Simulation summary

When the (0001) facet of Ba2Sr4Cd3Mo3O18 (P-3) (against: GaAs) is calculated with band alignment (HSE06, as a correction to r2SCAN+rVV10), the barrier for electrons from GaAs by HSE06 at the most stable face is 1.74 eV, the barrier for holes from GaAs by HSE06 at the most stable face is 0.59 eV and the limiting barrier from GaAs by HSE06 is 0.59 eV.

When ZnPtTe4 (P2/m) is calculated with r2SCAN+D4, the calculated band gap is 0.00 eV.

We ran r2SCAN on T2-MgAl2C2 (face: (0 0 1)) and found that its mean surface energy of the equilibrium shape is 1.58 J/m², its share of the equilibrium shape on its main form of face is 64 %, its flatness of the equilibrium shape is 1.24, its elongation of the equilibrium shape is 1, its sphericity of the equilibrium shape is 0.87 and its formation energy of a 5 nm particle is -0.034 eV per atom.

We ran HSE06 on TlDyS2 (R-3m) (remark: 4f levels left out) and found that its calculated least direct gap is 3.19 eV and its calculated band gap with spin-orbit coupling is 1.95 eV.

We ran r2SCAN+rVV10 on Ni2Cu2Zn3Ge (Pmmn) and found that its net moment is 0.00 μB/atom.

When the (21-30) surface of Nb5Ge3B (P63/mcm) is calculated with r2SCAN, the surface energy is 2.13 J/m2.

When Li2MnZrO4 (I-4m2) is calculated with r2SCAN+U, the volume is 10.5 Å³/atom.

Experimentally, MoN (phase not stated) has a formation enthalpy of -17 kcal/mol. We ran PBEsol on MoN (Pm-3m) and found that its energy of formation is -0.51 eV/atom.

When the (010) facet of HoPdGa2 (Cmcm) is calculated with r2SCAN, the work function is 3.50 eV.

As measured, the (110) surface of TiO2 (P42/mnm) has an ionisation energy of 8 eV ((110) face). When the (110) facet of rutile TiO2 (P42/mnm) is calculated with r2SCAN, the ionization energy is 7.60 eV.

In experiments on CaO (Fm-3m), the bulk modulus is 113 GPa. When CaO (P63/mmc) is calculated with r2SCAN, the bulk modulus is 113 GPa.

When Fe2Pt5 (C2/c) is calculated with r2SCAN, the volume is 14.7 Å³/atom.